Computed values

PBEsol gives NaSn3 (Pm-3m) (-2.4% uniaxial strain along [001]) a density of 6.187 g/cm³, a mean distance to the nearest neighbour of 3.284 Å, a shortest distance from Na to its first shell of neighbours of 3.284 Å, a longest distance from Na to its first shell of neighbours of 3.338 Å and a mean transverse strain of 0.927 %. PBE gives ZrTi3NbN5 (I4mm) (-1.5% biaxial strain in the (001) plane) a calculated band gap of 0.00 eV. PBE predicts that TaWCSi (R3m) has a density of 12.29 g/cm³, a mean distance to the nearest neighbour of 2.280 Å, a lattice constant a of 3.107 Å, a lattice constant c of 19.64 Å and a mean distance from the W site to its 3 nearest neighbours of 2.113 Å. rigid-ion Morse (force field) predicts that Li2CoGeO4 (P2/m) has a volume of 9.0 Å³/atom. PBEsol predicts that Hf4CN2 (Cmme) (-0.8% biaxial strain in the (001) plane) has a density of states within about 0.4 eV of the Fermi level of 0.468 states/eV per atom, an energy relative to the unstrained cell of 2.322 meV/atom and a mean in-plane stress, positive in tension of -3.427 GPa. PBEsol gives a 2D slab of ordered InTe0.5Se0.25S0.25 (remark: doubtful) an ionization energy of 5.19 eV. r²SCAN gives TiNb2MoCo8 (P-4m2) (-1% biaxial strain in the (100) plane) (remark: doubtful) a calculated band gap of 0.00 eV. PBEsol predicts that tetragonal Ruddlesden-Popper Sr3Hf2O7 (I4/mmm) (-1% uniaxial strain along [110]) has a lattice constant a of 4.074 Å, a lattice constant c of 20.81 Å, a density of 7.035 g/cm³, a mean distance to the nearest neighbour of 2.172 Å, a shortest distance from Hf to its first shell of neighbours of 2.038 Å and a longest distance from Hf to its first shell of neighbours of 2.073 Å. PBEsol gives In3Ga3P2As4 (Cm) a lattice constant a of 17.91 Å, a lattice constant b of 4.102 Å, a lattice constant c of 8.230 Å, a density of 5.170 g/cm³, a mean distance to the nearest neighbour of 2.456 Å and a β of the conventional cell of 103.5 °. PET-OMAD-S (machine-learned potential) gives Li2BiSbS4 (Pmma) a volume of 20.2 Å³/atom. CHGNet 0.3.0 (machine-learned potential) predicts that Ag5Zn8 (I-43m) has a volume of 16.2 Å³/atom. When it is measured, the volume is 15.62 Å³/atom (diffraction). PBE predicts that ordered PbHf0.5Ti0.5O3 (Pmm2) (+0.8% biaxial strain in the (001) plane) has a lowest optical phonon at the zone centre (negative if imaginary) of -87.48 cm⁻¹, a mean electronic relative permittivity of 6.337 and a long-wavelength refractive index (mean over directions) of 2.517. revPBE predicts that iron carbide (Pnma) (-0.8% biaxial strain in the (001) plane) has a calculated band gap of 0.00 eV. Measurements on unstrained Fe3C (Pnma) find a band gap of 0 eV (a metal, no gap). PBE gives Fe (I4/mmm) (+2.4% uniaxial strain along [001]) a density of states within about 0.4 eV of the Fermi level of 1.209 states/eV per atom, a highest zone-centre vibration of the computed cell of 269.4 cm⁻¹, a largest spin moment on one atom of 1.660 μB and a uniaxial stress, positive in tension of 5.303 GPa. Experimentally, unstrained Fe (fcc, Fm-3m) has an ordered moment of 0.7 μB (for Fe, metastable fcc phase). PBE+U predicts that Eu3SrTa4O14 (Immm) has an energy of formation of -3.48 eV/atom. PBE+D3(BJ) predicts that TaTiS2Se2 (P3m1) has a volume of 19.9 Å³/atom.